Simulation summary

Compound; Space group; Case; Theory; Remark; Result; measured
Hf18Sn5SbO48; P2; -; r2SCAN; -; cell volume per atom 12.2 Å³ per atom; -
Cu2S (copper(I) sulfide); I4_132; -; r2SCAN; -; cell volume per atom 14.0 Å³ per atom; Cu2S (P43212): volume = 15.02 Å³/atom (diffraction)
AgPb4V3O12; P-3; (10-10) surface; r2SCAN; may be polar; γ_surf 0.52 J/m²; -
Al4CON2; I-42m; -; HSE06; -; calculated smallest valence-to-conduction band separation at the same k-point 3.60 eV; -
C8H; P-3m1; -; r2SCAN+rVV10; -; cell volume per atom 5.8 Å³ per atom; -
W5Ni2Rh3Ir6; Pm; (2 0 -3) surface, ISPIN = 1; r2SCAN; -; γ_surf 3.02 J/m²; -
CrTaO4 (chromium tantalate); I4_1md; -; r2SCAN+U; -; cell volume per atom 10.9 Å³ per atom; -
Sc5Bi3; P63/mcm; -; r2SCAN+rVV10; -; formation energy from the elements -0.71 eV/atom; -
famatinite Cu3SbS4; I-42m; -; HSE06; -; "calculated smallest valence-to-conduction band separation at the same k-point 0.82 eV; calculated E_g^SOC 0.81 eV; density ρ 4.64 g/cm3; formation energy with respect to competing phases -35 meV per atom"; band gap = 0.74 eV (famatinite, 298 K), density = 4.687 g/cm³ (famatinite, 299 K, X-ray density)
PaS2; P-3m1; -; r2SCAN+rVV10; -; calculated E_gap 0.33 eV; -
Ag5Al; P-62m; (11-21) surface; r2SCAN; -; γ_surf 1.03 J/m²; -
orthorhombic tungsten dioxide; Pnma; -; r2SCAN; -; cell volume per atom 10.9 Å³ per atom; WO2 (P21/c): volume = 11.09 Å³/atom (diffraction)
Ni5Ta3O12; P1; -; r2SCAN; the magnetic order is undecided; "maximum local magnetic moment 1.57 μ_B; magnetisation μ_0M 0.16 T; Fermi-level spin polarization magnitude 100 %; energy by which FM order is favored over the best competing order -10 meV per magnetic atom"; -
Zn4Be12PoSe15; Cm; -; r2SCANh; -; "calculated smallest valence-to-conduction band separation at the same k-point 2.75 eV; calculated E_g^SOC 2.42 eV"; -
Sc5Rh2; C2/c; (3 1 0) surface; r2SCAN; -; work function Φ 3.52 eV; -
LiGdHg7Zn7Se8S8; Cm; (1 0 1) surface; r2SCAN+rVV10; -; γ_surf 0.52 J/m²; -
Bi3Ga5O12; Pm; -; r2SCAN; -; magnetization M 0.00 Bohr magnetons per atom; -
Sr2IrVO6; I4/m; (0 0 1) surface; r2SCAN+U; may be polar; γ_surf 1.29 J/m²; -
Mg2Ta3Mo2Si2N10; R3m; -; r2SCAN; -; cell volume per atom 10.4 Å³ per atom; -
Li2VB4; R-3m; -; r2SCAN; -; "density ρ 2.53 g/cm3; formation energy with respect to competing phases -16 meV per atom; crystal binding energy relative to isolated atoms 5.15 eV/atom; Fermi-level density of states 0.19 per eV per atom"; -
Ca2HfZrN4; P2/m; -; HSE06; -; "calculated smallest valence-to-conduction band separation at the same k-point 1.41 eV; calculated E_g^SOC 1.37 eV"; -
Cu2MgI4; I-42m; (1 0 1) surface; r2SCAN+rVV10; -; γ_surf 0.22 J/m²; -
Ni23RuO24; C2/m; -; r2SCAN+U; -; "density ρ 6.89 g/cm3; formation energy with respect to competing phases 46 meV per atom"; -
K15Ga7Al8O27(NH)(OH)F3; P1; -; HSE06; -; cell volume per atom 15.0 Å³ per atom; -